DFT results

ScCu2Al3 [P6/mmm] by PET-OMat-S (machine-learned potential) → shear modulus (Hill average) 67.01 GPa, Young's modulus (Hill average) 163.7 GPa, elastic constant C11 170.7 GPa, elastic constant C12 48.37 GPa, elastic constant C13 58.23 GPa, elastic constant C33 217.7 GPa
A15 Fe by EAM (force field) → shear modulus (Hill average) 52.92 GPa, Young's modulus (Hill average) 140.5 GPa, elastic constant C11 281.5 GPa, elastic constant C12 62.43 GPa, elastic constant C44 30.98 GPa, Poisson's ratio (Hill average) 0.327; vs experiment: Fe (ferrite (bcc), Im-3m): Young's modulus = 211 GPa (293 K, dynamic technique); Fe (α, Im-3m): shear modulus = 82 GPa (293 K); Fe (α, bcc, Im-3m): Poisson's ratio = 0.28
Mg2TaS3 [P-3m1] by SevenNet-0 (machine-learned potential) → shear modulus (Hill average) 31.13 GPa, Young's modulus (Hill average) 85.88 GPa, elastic constant C11 163.6 GPa, elastic constant C12 101.1 GPa, elastic constant C13 96.18 GPa, elastic constant C33 156.4 GPa
tetragonal NbIr8 [I4/mmm] by GFN1-xTB (tight binding) → shear modulus (Hill average) 104.0 GPa, Young's modulus (Hill average) 266.4 GPa, elastic constant C11 361.0 GPa, elastic constant C12 99.09 GPa, elastic constant C13 140.4 GPa, elastic constant C33 339.6 GPa
monoclinic LuInCl2Br4 [C2] by SevenNet-l3i5+D3(BJ) (machine-learned potential) → shear modulus (Hill average) 6.33 GPa, Young's modulus (Hill average) 16.32 GPa, Poisson's ratio (Hill average) 0.290
orthorhombic Ti6Mn5Al [Immm] by SevenNet-0 (machine-learned potential) → shear modulus (Hill average) 53.98 GPa, Young's modulus (Hill average) 145.8 GPa, Poisson's ratio (Hill average) 0.350, longitudinal speed of sound in a polycrystal 6.281 km/s, transverse speed of sound in a polycrystal 3.017 km/s, elastic Debye temperature 421.6 K
AgGaClBr3 [P1] by PET-OMAD-S (machine-learned potential) → shear modulus (Hill average) 3.29 GPa, Young's modulus (Hill average) 8.33 GPa, Poisson's ratio (Hill average) 0.267, longitudinal speed of sound in a polycrystal 1.613 km/s, transverse speed of sound in a polycrystal 0.909 km/s, elastic Debye temperature 95.33 K
Ta2VMo5 [I4/mmm] by PET-MAD-S 1.6 (machine-learned potential) → shear modulus (Hill average) 82.19 GPa, Young's modulus (Hill average) 213.4 GPa, elastic constant C11 281.9 GPa, elastic constant C12 139.3 GPa, elastic constant C13 106.8 GPa, elastic constant C33 315.6 GPa
cubic Mg2Cu [Fm-3m], on the lattice of Mg2Ni by CHGNet 0.3.0 (machine-learned potential) → shear modulus (Hill average) 12.67 GPa, Young's modulus (Hill average) 35.48 GPa, elastic constant C11 83.69 GPa, elastic constant C12 47.30 GPa, elastic constant C44 9.90 GPa, Poisson's ratio (Hill average) 0.401
tetragonal SrCuSb [P4/nmm], on the lattice of SrCuBi by PBEsol (remark: doubtful: differences from other cells or methods may come from unequal k-meshes, smearings or other settings) → shear modulus (Hill average) 23.50 GPa, Young's modulus (Hill average) 58.10 GPa, elastic constant C11 69.75 GPa, elastic constant C12 19.61 GPa, elastic constant C13 23.45 GPa, elastic constant C33 58.42 GPa; vs experiment: unstrained SrCuSb (P63/mmc): shear modulus = 35 GPa (polycrystal, 99% dense, 295 K, sing-around ultrasonics), Young's modulus = 85 GPa (polycrystal, 99% dense, 295 K, sing-around ultrasonics)
rhombohedral MgHg5S6 [R32] by PBEsol (remark: doubtful: it relaxed to a cell whose proportions differ from the given one's by over 8%) → shear modulus (Hill average) 18.30 GPa, Young's modulus (Hill average) 50.57 GPa, elastic constant C11 118.4 GPa, elastic constant C12 84.16 GPa, elastic constant C13 48.77 GPa, elastic constant C33 76.43 GPa
tetragonal AgCuIn2S4 [I-42m] by PBEsol → shear modulus (Hill average) 20.99 GPa, Young's modulus (Hill average) 57.24 GPa, elastic constant C11 87.57 GPa, elastic constant C12 64.57 GPa, elastic constant C13 60.78 GPa, elastic constant C33 83.92 GPa
trigonal Rb2Sn2SbBi [P3m1] by r²SCAN → shear modulus (Hill average) 13.22 GPa, Young's modulus (Hill average) 33.16 GPa, elastic constant C11 42.51 GPa, elastic constant C12 16.03 GPa, elastic constant C13 13.44 GPa
monoclinic Fe2Al3Ga [C2], on the lattice of Ru2Al3Ga by PBEsol → shear modulus (Hill average) 67.95 GPa, Young's modulus (Hill average) 168.6 GPa, Poisson's ratio (Hill average) 0.241, longitudinal speed of sound in a polycrystal 6.149 km/s, transverse speed of sound in a polycrystal 3.592 km/s, elastic Debye temperature 494.6 K
monoclinic NiAu5 [C2/m] by PET-OMat-S (machine-learned potential) → shear modulus (Hill average) 17.28 GPa, Young's modulus (Hill average) 49.82 GPa, Poisson's ratio (Hill average) 0.441, longitudinal speed of sound in a polycrystal 3.093 km/s, transverse speed of sound in a polycrystal 1.002 km/s, elastic Debye temperature 132.6 K
CsScS2 [P63/mmc], on the lattice of CsTmS2 by PBEsol → shear modulus (Hill average) 23.18 GPa, Young's modulus (Hill average) 56.17 GPa, elastic constant C11 62.98 GPa, elastic constant C12 16.87 GPa, elastic constant C13 14.31 GPa
tetragonal Cu5Zn4Pb [P4/mmm] by PET-OMAD-S (machine-learned potential) → shear modulus (Hill average) 10.20 GPa, Young's modulus (Hill average) 29.58 GPa, elastic constant C11 112.1 GPa, elastic constant C12 106.8 GPa, elastic constant C13 83.84 GPa, elastic constant C33 125.7 GPa
orthorhombic Co7Ni5 [Pmm2] by EAM (force field) → shear modulus (Hill average) 71.00 GPa, Young's modulus (Hill average) 188.1 GPa, Poisson's ratio (Hill average) 0.324, longitudinal speed of sound in a polycrystal 5.557 km/s, transverse speed of sound in a polycrystal 2.834 km/s, elastic Debye temperature 424.4 K
rhombohedral HgBeS2 [R3m] by PET-OMAD-S (machine-learned potential) → shear modulus (Hill average) 30.18 GPa, Young's modulus (Hill average) 79.09 GPa, elastic constant C11 96.89 GPa, elastic constant C12 43.04 GPa, elastic constant C13 51.06 GPa, elastic constant C33 161.0 GPa
orthorhombic FeNiSe2 [Pnnm] by MACE-MPA-0 (machine-learned potential) → shear modulus (Hill average) 28.46 GPa, Young's modulus (Hill average) 75.42 GPa, Poisson's ratio (Hill average) 0.325, longitudinal speed of sound in a polycrystal 3.888 km/s, transverse speed of sound in a polycrystal 1.980 km/s, elastic Debye temperature 264.5 K
rhombohedral Mg2ScN [R-3m] by PBEsol → shear modulus (Hill average) 26.38 GPa, Young's modulus (Hill average) 69.30 GPa, elastic constant C11 156.2 GPa, elastic constant C12 42.45 GPa, elastic constant C13 23.58 GPa, elastic constant C33 90.57 GPa
trigonal Cr2SbTe6 [P-31m] by SevenNet-l3i5 (machine-learned potential) (remark: doubtful: it relaxed to a cell whose proportions differ from the given one's by over 8%) → shear modulus (Hill average) 5.81 GPa, Young's modulus (Hill average) 15.59 GPa, elastic constant C11 41.02 GPa, elastic constant C12 15.58 GPa, elastic constant C13 13.25 GPa, elastic constant C33 12.89 GPa
tetragonal Hf2VRu [P4/mmm], on the lattice of Hf2TaRu by MACE-MPA-0 (machine-learned potential) → shear modulus (Hill average) 48.68 GPa, Young's modulus (Hill average) 126.4 GPa, elastic constant C11 217.3 GPa, elastic constant C12 51.30 GPa, elastic constant C13 70.99 GPa, elastic constant C33 135.5 GPa
tetragonal TaCo4Al5 [P4/mmm] by PET-OMat-S (machine-learned potential) → shear modulus (Hill average) 97.48 GPa, Young's modulus (Hill average) 245.4 GPa, elastic constant C11 276.0 GPa, elastic constant C12 107.4 GPa, elastic constant C13 131.3 GPa, elastic constant C33 234.8 GPa